Computed values

PBE+D3(BJ) run on silica (SiO2) (#180), -3% biaxial strain in the (0001) plane, other dimensions held finished: theoretical band gap = 7.19 eV [experiment: unstrained SiO2 (quartz, P3121): band gap = 9.0 eV (approximate)]
TPSS run on W2IrPt (Pmm2), +3% uniaxial strain along [010] finished: volume = 15.3 Å³/atom
DFT (PBEsol) run on β-lead fluoride finished: density = 7.971 g/cm³, mean distance to the nearest neighbour = 2.550 Å, lattice constant a = 5.890 Å, mean distance from the Pb site to its 8 nearest neighbours = 2.550 Å [experiment: density = 7658 kg/m³ (cubic, fluorite type (C1)), a = 5.939 Å (powder XRD)]
MACE-MPA-0 (machine-learned potential) run on Mo-Pt compound Mo2Pt (#155) finished: volume = 15.3 Å³/atom
DFT (PBEsol) run on In2BSb3 (#164), +2% biaxial strain in the (11-20) plane finished: theoretical band gap = 0.00 eV
DFT (PBE) run on Mg4SnSe4Te (#160) finished: formation energy = -0.98 eV/atom
rigid-ion Morse (force field) run on wurtzite ZnO (P63mc) finished: lowest optical phonon at the zone centre (negative if imaginary) = 111.0 cm⁻¹
B3LYP run on tetragonal zirconia, -3% biaxial strain in the (110) plane finished: theoretical band gap = 5.83 eV [experiment: unstrained ZrO2 (tetragonal, P42/nmc): band gap = 5.8 eV]
DFT (PBEsol) run on hexaindium heptasulfide (In6S7) (#11), at 6 GPa finished: volume = 20.4 Å³/atom [experiment: In6S7 (P21/m) at ambient pressure: volume = 22.86 Å³/atom (diffraction)]
DFT (PBEsol) run on TiSnS2Se2, two-dimensional (2D) nanosheet finished: formation energy = -0.64 eV/atom
DFT-LDA run on 2H-SnS2 (P-3m1), -0.8% biaxial strain in the (0001) plane finished: volume = 21.3 Å³/atom
GFN1-xTB (tight binding) run on PbSi3C2Ge2 (#156), at 12 GPa finished: density of states within about 0.2 eV of the Fermi level = 0.200 states/eV per atom
DFT-LDA run on beryllium cadmium mercury telluride (BeCd2HgTe4) (#25) finished: volume = 30.0 Å³/atom
PBE+D3(BJ) run on tungsten molybdenum selenide (W3MoSe8) (#44), -2.25% biaxial strain in the (010) plane finished: volume = 19.1 Å³/atom
PET-MAD-S 1.6 (machine-learned potential) run on Ru-Cu-Al compound RuCuAl4 (#11), -1.5% uniaxial strain along [001] finished: volume = 16.0 Å³/atom
DFT (PBEsol) run on In-Cd compound InCd3 (#221), on the lattice of NbCd3 finished: density of states within about 0.2 eV of the Fermi level = 0.284 states/eV per atom, mean Fermi velocity = 15.38 10⁵ m/s, shear modulus (Hill average) = 18.08 GPa, Young's modulus (Hill average) = 51.68 GPa, elastic constant C11 = 176.0 GPa, elastic constant C12 = 94.33 GPa
PET-OMat-S+D3(BJ) (machine-learned potential) run on lead titanium iodide (PbTiI6) (#146) finished: lowest optical phonon at the zone centre (negative if imaginary) = 27.78 cm⁻¹
vdW-DF-C09 run on IrSi (P213) finished: volume = 13.4 Å³/atom [experiment: IrSi (Pnma): volume = 13.99 Å³/atom (diffraction)]
PBE+U run on potassium thallium chromium fluoride (K2TlCrF6) (#225) finished: lattice constant a = 9.125 Å
DFT (PBE) run on titanium tantalum niobium nitride (TiTaNb2N4) (#123), at 6 GPa finished: volume = 10.4 Å³/atom
LAK run on Ge2Si3C3Sn2 (#160) finished: theoretical band gap = 0.00 eV
DFT (r2SCAN) run on ruthenium niobium nitride (RuNbN2) (#25) finished: density of states within about 0.2 eV of the Fermi level = 0.472 states/eV per atom, mean Fermi velocity = 3.650 10⁵ m/s
LDA (VWN) run on SnPtS2Se2, two-dimensional (2D) nanosheet, +2.4% biaxial strain in its plane (remark: doubtful: it includes the strain energy of another functional's geometry) finished: energy relative to the unstrained cell = 34.25 meV/atom
DFT (r2SCAN) run on magnesium gallium antimonide (MgGa2Sb2) (#166) finished: density of states within about 0.2 eV of the Fermi level = 0.122 states/eV per atom
GW (G0W0 from PBE) run on ScTaO4 (P-4m2) finished: theoretical smallest direct gap = 4.242 eV
r²SCAN+SOC run on In3PBi2 (#156) (remark: doubtful: it includes the strain energy of another functional's geometry) finished: formation energy = -0.09 eV/atom
mBJ run on Mg5ZnO6 (C2/m), +1.5% biaxial strain in the (010) plane finished: theoretical band gap = 5.18 eV
SCAN run on hafnium oxide (HfO2) (#154) (remark: doubtful: it includes the strain energy of another functional's geometry) finished: formation energy = -3.53 eV/atom [experiment: HfO2 (phase not stated): formation enthalpy = -1145.5 kJ/mol]
HSE06@PBE run on Ga2SeS, two-dimensional (2D) nanosheet finished: theoretical smallest direct gap = 3.241 eV
DFT (PBEsol) run on scandium bismuth aluminum oxide (ScBi2AlO6) (#146) finished: formation energy = -2.34 eV/atom
DFT (PBEsol) run on indium gallium arsenide (InGaAs2) (#115), on the lattice of InGaP2 finished: mean distance to the nearest neighbour = 2.416 Å, mean distance from the As site to its 4 nearest neighbours = 2.452 Å
PBE+D3(BJ) run on Au-Ag-In compound Au3Ag4In5 (#156), -1% biaxial strain in the (0001) plane finished: density of states within about 0.4 eV of the Fermi level = 0.333 states/eV per atom, energy relative to the unstrained cell = 1.735 meV/atom, mean in-plane stress, positive in tension = -1.348 GPa